| Formula | Space group | System | Functional | Remark | Result | experiment |
|---|---|---|---|---|---|---|
| Ni12AlSi3 | P4/mmm | - | GGA-PBEsol | - | electronic DOS in a window of about ±0.4 eV centered on the Fermi energy 0.791 states/eV per atom | - |
| magnesium zinc antimonide (Mg2ZnSb2) | P3m1 | - | GGA-PBEsol | - | single-crystal elastic constant C33 80.89 GPa; single-crystal elastic constant C44 16.27 GPa; Poisson's ratio (Hill) 0.323; polycrystalline longitudinal elastic wave velocity vl 3.911 km/s; aggregate shear-wave velocity VS 1.999 km/s; Debye temperature ΘD from the average sound velocity 230.2 K | - |
| Yb-Fe-In compound YbFeIn2 | Cmcm | - | GGA-PBEsol | - | heat of formation -0.13 eV per atom | - |
| NbO2 | Fm-3m | - | MACE-MPA-0 (machine-learned potential) | - | volume 10.8 A^3/atom | NbO2 (I41/a): volume 11.69 Å³/atom (diffraction) |
| Sc2CoGaGe | C2/m | -3% uniaxial strain along [100] | GGA-PBEsol | - | volume 16.5 A^3/atom | - |
| strontium lead telluride (SrPb5Te6) | C2/m | (001) biaxial strain, ε = -1.5% | HSE | - | volume 34.7 A^3/atom | - |
| Nb3TiS4Se4 | P3m1 | at 3 gigapascals | r2SCAN+D3(BJ)-ATM | - | electronic DOS in a window of about ±0.4 eV centered on the Fermi energy 0.360 states/eV per atom; spin polarisation in the vicinity of the Fermi level -33.44 %; largest atomic spin magnetic moment 0.524 μ_B | - |
| Sn3Zn6In2Sr4Ge5 | Fmm2 | (001) biaxial strain, ε = -1.5% | HISS | doubtful | electronic DOS in a window of about ±0.4 eV centered on the Fermi energy 0.123 states/eV per atom | - |
| molybdenum sesquioxide | R-3c | under uniaxial strain of -1% in the [11-20] direction | PBEsol+DMFT | - | largest long-lived d-shell local moment in the paramagnetic state 0.000 μ_B; largest unscreened (instantaneous) d-shell local moment 1.626 μ_B; mass enhancement factor 1.137 | - |
| Ru-Mo compound Ru4Mo3 | I4/mmm | - | r²SCAN | - | electronic DOS in a window of about ±0.2 eV centered on the Fermi energy 1.181 states/eV per atom | - |
| barium strontium titanium oxide (Ba2SrTi3O9) | Amm2 | (010) biaxial strain, ε = -3% | GGA-PBEsol | - | volume 11.9 A^3/atom | - |
| Mg-Hf-Au-Ga compound Mg2HfAu2Ga2 | R-3m | - | r²SCAN | - | heat of formation -0.46 eV per atom | - |
| Mo2Ta2CN3 | P3m1 | under uniaxial strain of -0.5% in the [0001] direction | GGA-PBEsol | - | calculated bandgap energy 0.00 eV | - |
| Sr2ZrSnO6 | P4/mmm | - | GGA-PBEsol | - | median ħω of optical transitions 8.113 eV | - |
| Nb-Ru-Mo compound Nb3Ru2Mo2 | R-3m | - | r2SCAN+SOC | - | volume 15.9 A^3/atom | - |
| rhodium palladium arsenide (RhPdAs) | P4/nmm | - | HSE | - | single-crystal elastic constant C33 319.6 GPa; single-crystal elastic constant C44 29.04 GPa; Poisson's ratio (Hill) 0.370; polycrystalline longitudinal elastic wave velocity vl 4.809 km/s; aggregate shear-wave velocity VS 2.185 km/s; Debye temperature ΘD from the average sound velocity 295.2 K | - |